formula & symmetry & case & functional & remark & cell volume per atom [Å^3/atom] & experiment \\
\hline
MnP-type NiSi & Pnma, No. 62 & - & HSE03 & - & 12 & volume 12.10 Å³/atom (diffraction) \\
ordered In$_{0.5}$Ga$_{0.5}$BSb$_2$ & Amm2, No. 38 & - & HISS & - & 24 & - \\
Ti6SnPb & Amm2 & - & r2SCAN+SOC & - & 18 & - \\
VMgI$_4$ & R$\bar{3}$m, No. 166 & +3.6% uniaxial deformation along [11$\bar{2}$0] & PET-OMat-S+D3(BJ) (machine-learned potential) & - & 33 & - \\
CuLi$_2$As & P6$_3$/mmc, No. 194 & - & r2SCAN+SOC & - & 15 & - \\
Au$_2$AsPO$_8$ & C2, No. 5 & +3.6% uniaxial deformation along [010] & PET-OMat-S (machine-learned potential) & doubtful: it relaxed to a cell whose proportions differ from the given one's by over 8% & 16 & - \\
Ga2Al3P5 & I-4m2 & - & PBEsol+D3(BJ) & - & 20 & - \\
ordered Ga$_{0.25}$Al$_{0.75}$As$_{0.25}$P$_{0.75}$ & P3m1, No. 156 & - & optB88-vdW & - & 21 & - \\
MgRbAsBrCl$_5$ & P1, No. 1 & - & PET-OMat-S (machine-learned potential) & - & 32 & - \\
AlIn$_2$P$_2$As & I$\bar{4}$m2, No. 119 & P = 1 GPa & PBEsol & - & 24 & - \\
SrScTe3 & C2/m & - & PET-OMat-S (machine-learned potential) & - & 38 & - \\
CaRhSn & P4/nmm & - & r2SCAN & - & 23 & - \\
CdZnLa & P6$_3$/mmc, No. 194 & - & PBEsol & - & 23 & - \\
Ga$_5$InPSb$_5$ & P3m1, No. 156 & - & r2SCANh+SOC & - & 28 & - \\
La$_3$As$_2$Se & C2/m, No. 12 & - & r2SCAN+SOC & - & 29 & - \\
AuRbCs$_3$Br$_3$ & Amm2, No. 38 & - & r2SCAN+D4 & - & 46 & - \\
CuKC$_2$ & P4/mmm, No. 123 & - & rev-vdW-DF2 & - & 22 & CuKC2 (P42/mmc): volume 22.92 Å³/atom (diffraction) \\
Cd$_2$Sn$_2$As$_2$BiSb & C2, No. 5 & +1.2% uniaxial deformation along [100] & SevenNet-l3i5+D3(BJ) (machine-learned potential) & - & 32 & - \\
Nb$_2$Hf$_2$CN$_3$ & Cmmm, No. 65 & - & MACE-MPA-0 (machine-learned potential) & - & 11 & - \\
CaCuGe & P63/mmc & - & HSE06 & - & 21 & CaCuGe (Pna21): volume 19.46 Å³/atom (diffraction) \\
Al$_3$PtRh$_2$ & P4/mmm, No. 123 & - & HSEsol & - & 13 & - \\
NiAs-type MgTe & P6$_3$/mmc, No. 194 & (0001)-plane biaxial strain: +1% & PET-MAD-S 1.6 (machine-learned potential) & - & 27 & unstrained MgTe (P63mc): volume 33.00 Å³/atom (diffraction) \\
W$_2$TaS$_4$ & C2/m, No. 12 & - & r2SCAN+D3(BJ) & - & 16 & - \\
HfCu$_2$Ba$_2$SeS$_4$ & C2/m, No. 12 & - & HISS & - & 23 & - \\
NbZr$_5$ & C2/m, No. 12 & - & LDA & - & 21 & - \\
BiLaO$_2$Se & P2$_1$/m, No. 11 & -1.5% uniaxial deformation along [001] & r2SCAN & - & 21 & - \\
Al$_7$InN$_5$AsP$_2$ & Pm, No. 6 & -1% uniaxial deformation along [010] & r2SCAN & - & 14 & - \\
ordered Cd$_{0.25}$Zn$_{0.75}$S$_{0.25}$Te$_{0.75}$ & R3m, No. 160 & - & r2SCAN+rVV10 & - & 27 & - \\
ordered AlAs$_{0.5}$P$_{0.5}$ & C222, No. 21 & - & PET-OMat-S (machine-learned potential) & - & 22 & - \\
SnTiBa$_2$O$_6$ & Fm$\bar{3}$m, No. 225 & P = 6 GPa & r2SCAN & - & 13 & - \\
ordered LiSn$_{0.5}$Ge$_{0.5}$Se$_{1.5}$S$_{0.5}$ & Cm, No. 8 & (100)-plane biaxial strain: -0.8% & PBEsol & - & 23 & - \\
TaTl$_3$Te$_4$ & I$\bar{4}$3m, No. 217 & - & LDA & - & 33 & - \\